Computed values

Q: What does HSE give for ZnBeCaTe3 [P3m1]?
A: The conduction-band effective mass is 0.17 m₀.

Q: What does SOGGA give for Sn2CaBr6 [R-3m]?
A: The directional harmonic mean hole mass ⟨1/mh*⟩⁻¹ is 1.966 m₀.

Q: What does HSE give for Ga2ZnCu2Se5 [Cm]?
A: The computed electronic band gap is 1.03 eV.

Q: What does HSE give for Ge3S4Te2 [P3m1] (on the lattice of Sn3S4Te2)?
A: The computed electronic band gap is 0.00 eV.

Q: What does GGA-PBEsol give for CdP2 [I4122]?
A: The Hill-averaged shear modulus GH is 27.68 GPa, the VRH Young's modulus is 70.97 GPa, the elastic stiffness c11 is 64.01 GPa, the elastic stiffness c12 is 46.11 GPa and the elastic stiffness c13 is 41.09 GPa.

Q: What does HSE give for Ga3BAs4 [P-4m2] (lattice parameters set to Ga3BP4 values) (remark: without LO-TO splitting)?
A: The highest phonon wavenumber at q = 0 (without LO–TO splitting) is 657 1/cm.

Task: estimate the DFT-LDA result for TiAuIn [F-43m] (+3% biaxial strain in the (001) plane).
Answer: mean atomic volume 20.3 Å3/atom

Q: What does GGA-PBEsol give for VTi2Si6 [C222] (remark: without LO-TO splitting)?
A: The highest phonon wavenumber at q = 0 (without LO–TO splitting) is 420 1/cm.

Task: estimate the r²SCAN result for HgPb3S2Se2 [R3m].
Answer: conduction-band effective mass 0.24 m₀

Task: estimate the GGA-PBEsol result for BiRb3Se4 [I-43m].
Answer: mean atomic volume 34.9 Å3/atom

Q: What does rev-vdW-DF2 give for PtNiCoSc3 [I4/mmm]?
A: The electronic density of states near the Fermi level (within about 0.4 eV) is 0.640 states/eV per atom, the spin polarisation of the electronic states near the Fermi level is 1.02 % and the maximum local spin moment is 0.552 μ_B.

Task: estimate the HSE result for Pd3Pt [P-6m2] (lattice parameters set to PtAu3 values).
Answer: electronic density of states near the Fermi level (within about 0.2 eV) 1.659 states/eV per atom and mean carrier speed at the Fermi energy 2.981 10⁵ m/s

Task: estimate the GGA-PBEsol result for ordered Ba0.5Sr1.5MgSb2 [Cm].
Answer: vt (polycrystal) 2.039 km/s and elastic-constant Debye temperature TD 207.8 K

Task: estimate the DFT-LDA result for delafossite CuAlO2 [R-3m] (+3% biaxial strain in the (10-10) plane).
Answer: E_strain 26.15 meV atom⁻¹ and average of the two in-plane principal stresses (tension taken as positive) 13.78 GPa

Q: What does r²SCAN give for VBiO5 [C2/c] (+1.5% biaxial strain in the (001) plane, other dimensions held) (remark: without LO-TO splitting)?
A: The highest phonon wavenumber at q = 0 (without LO–TO splitting) is 891 1/cm.

Q: What does r2SCANh give for alpha-GeSe [Pnma]?
A: The computed electronic band gap is 1.48 eV.
In experiments on it, the band gap is 1.13 eV (single crystal, room-temperature absorption).

Q: What does r²SCAN give for TaZnAl2 [I-4m2] (on the lattice of WZnAl2)?
A: The resistivity–mean free path product in the basal plane is 15.58 10⁻¹⁶ Ω m² and the out-of-plane (c-axis) ρλ product is 13.57 10⁻¹⁶ Ω m².

Task: estimate the PET-OMAD-S (machine-learned potential) result for RhMo2Nb [Ama2].
Answer: formation energy -0.10 eV per atom

Task: estimate the r²SCAN result for ordered Sc0.25In0.5Al0.25N [R-3m] ((0001)-plane biaxial strain: +2.4%).
Answer: computed direct band gap 2.104 eV

Task: estimate the PET-MAD-S 1.6 (machine-learned potential) result for Mo3RuNb4 [P4/mmm].
Answer: bulk modulus K 165 GPa

Q: What does HSEsol+SOC give for ScRhGa [P-6m2]?
A: The mean atomic volume is 16.2 Å3/atom.

Task: estimate the PET-OMAD-S (machine-learned potential) result for Mo3Ti [P4/mmm] (remark: without LO-TO splitting).
Answer: highest phonon wavenumber at q = 0 (without LO–TO splitting) 292 1/cm

Q: What does WC give for CuLiBaSi [R3m] (lattice parameters set to BaPdCuSi values)?
A: The electronic density of states near the Fermi level (within about 0.2 eV) is 0.430 states/eV per atom and the mean carrier speed at the Fermi energy is 4.547 10⁵ m/s.

Task: estimate the GGA-PBEsol result for Li2B [R-3m].
Answer: formation energy -0.10 eV per atom

Task: estimate the HSE result for ZrNbMoIr [F-43m].
Answer: lowest q = 0 optical phonon frequency ν_opt (minus sign if imaginary) 170.3 1/cm

Task: estimate the GGA-PBEsol result for Al2In3SbTe6 [C2/m].
Answer: lowest q = 0 optical phonon frequency ν_opt (minus sign if imaginary) 47.79 1/cm

Task: estimate the vdW-DF2 result for Cd3Mg3Se5Te [P3m1].
Answer: mean atomic volume 31.1 Å3/atom

Q: What does HSE give for ZrYPSe [R3m]?
A: The computed electronic band gap is 0.00 eV.

Task: estimate the r²SCAN result for ordered Hf0.5Zr0.5PtGa2 [Amm2].
Answer: mean atomic volume 16.7 Å3/atom

Task: estimate the LAK result for AlIr2TaSr [I-4m2].
Answer: electronic density of states near the Fermi level (within about 0.2 eV) 0.603 states/eV per atom

Task: estimate the GGA-PBEsol result for Cu4MgP2 [P42/mnm] ((001)-plane biaxial strain: -2.4%).
Answer: mean atomic volume 13.0 Å3/atom

Q: What does GGA-PBEsol give for KSr2O6I [R-3] (+1.5% biaxial strain in the (11-20) plane, other dimensions held)?
A: The lowest q = 0 optical phonon frequency ν_opt (minus sign if imaginary) is 102.0 1/cm, the ε∞ (isotropic average) is 3.284 and the orientationally averaged refractive index in the long-wavelength limit is 1.812.